Computed values

Task: estimate the r2SCAN, of the electrons alone, at long wavelengths result for WBa2O5 in #29.
Answer: Δn 0.092 and refractive index 1.900

Task: estimate the r2SCAN, of the electrons alone, at long wavelengths result for KNa4C2N7 in #12.
Answer: Δn 0.126 and refractive index 1.643

Q: What does r2SCANh, of the electrons alone, at long wavelengths give for ordered AlAs0.5P0.5 in #115?
A: The Δn is 0.004 and the refractive index is 2.735.

In experiments on CdSe0.75S0.25 (alloy, P63mc), the refractive index is 2.38 (film, transmission).
Q: What does HSEsol, of the electrons alone, at long wavelengths give for Cd4Se3S in Pmn21?
A: The Δn is 0.020 and the refractive index is 2.427.